Calculations on monoclinic ordered Hf$_{0.5}$Zr$_{0.5}$TaNb [#8] with PET-OMat-S (machine-learned potential) yield a volume per atom of 19.6 Å³ per atom.
With rev-vdW-DF2, we obtain for monoclinic ZrMo$_{2}$O$_{8}$ (zirconium molybdate) [#12] a volume per atom of 15.0 Å³ per atom. Experiment gives ZrMo2O8 (C2/c) a volume of 13.00 Å³/atom (diffraction).
Calculations on cubic ScAgCuIn [#216] with PBEsol yield a volume per atom of 17.3 Å³ per atom.
Calculations on monoclinic Ti$_{5}$O [#15] with PBEsol yield a volume per atom of 14.5 Å³ per atom.